HfGa2 [I41/amd], (001) surface, 18.9 Å film by PBEsol → work function Φ 3.99 eV
willemite-II trisilicon tetranitride, $\mathrm{Ge_{N}}$ defect, 1 in 16 by LDA → calculated maximum bandgap in the neighbourhood of the Fermi energy 2.213 eV, calculated E$_{LUMO}$ − E$_{HOMO}$ 0.100 eV; vs experiment: undoped Si3N4 (amorphous): band gap = 5.0 eV (298 K)
ordered W$_{0.5}$Mo$_{0.5}$S$_{2}$ [P-6m2], $\mathrm{P_{S}}$ defect (next to 3 Mo), 6.25% P by PBE+D3(BJ) → a-axis length 3.160 Å, unit cell dimension c 11.90 Å, average distance from the impurity site to the 3 nearest atoms 2.412 Å, relative change in mean atomic volume -0.993 %
2-manganese tetraphosphide, (001)-oriented surface, 9.8 Å film by PET-OMat-S (machine-learned potential) → E$_{surf}$ 1.61 J/m2
magnesium monoxide [Fm-3m], (110)-oriented surface, 13.5 Å film by HSEsol → calculated smallest direct gap 3.497 eV; vs experiment: bulk MgO (Fm-3m): band gap = 7.8 eV
WTiO$_{4}$ [Imm2], (100)-oriented surface, 4.0 Å film by r2SCAN → net magnetic moment μ 0.34 μB per atom
theta-aluminum(III) oxide, (100)-oriented surface, 5.8 Å film by RPBE → IP 6.84 eV
ordered Ge$_{0.5}$Si$_{0.5}$O$_{2}$ [Cmmm], $\mathrm{Fe_{Ge}}$ defect, 1 in 4 by PBE → net spin magnetization integrated over the cell 1.999 μ_B, largest atomic spin magnetic moment 1.585 μ_B
L12-ordered Fe$_{3}$Pt by MEAM (force field) → mean atomic volume 12.6 Å³/atom; vs experiment: volume = 12.97 Å³/atom (diffraction)
ZrVC$_{2}$ [R-3m], (11-20)-oriented surface, 9.3 Å film by PBEsol → E$_{surf}$ 3.06 J/m2
Sc$_{2}$In$_{2}$AlN$_{5}$ [Imm2], $\mathrm{V_{N}}^{×}$ defect (site 1 of 5), 30-atom cell, from the pure elements by PBE (remark: doubtful: it includes the strain energy of another functional's geometry) → ΔE$_{f}$ 1.67 eV
SnSi2Ge3 [P3m1], (11-20) surface, 8.1 Å film, hydrogen-capped by PBE → IP 4.56 eV
gold [Fm-3m], (111)-oriented surface, 11.8 Å film by r2SCAN → E$_{surf}$ 0.89 J/m2; vs experiment: Au (Fm-3m): mean surface energy = 1.41 J/m² (near melting point)
Al$_{7}$P$_{3}$As$_{4}$ [C2] by PBE → calculated electronic band gap 1.51 eV
BaS2 [C2/c] by r2SCAN → a-axis length 9.354 Å, b lattice parameter 4.785 Å, unit cell dimension c 9.074 Å; vs experiment: a = 9.299, b = 4.736, c = 8.993 Å (diffraction, on the paper's own axes)
Al4NAs2Sb [Pmm2] by MACE-MPA-0 (machine-learned potential) (remark: doubtful: it relaxed to a cell whose proportions differ from the given one's by over 8%) → mean atomic volume 20.5 Å³/atom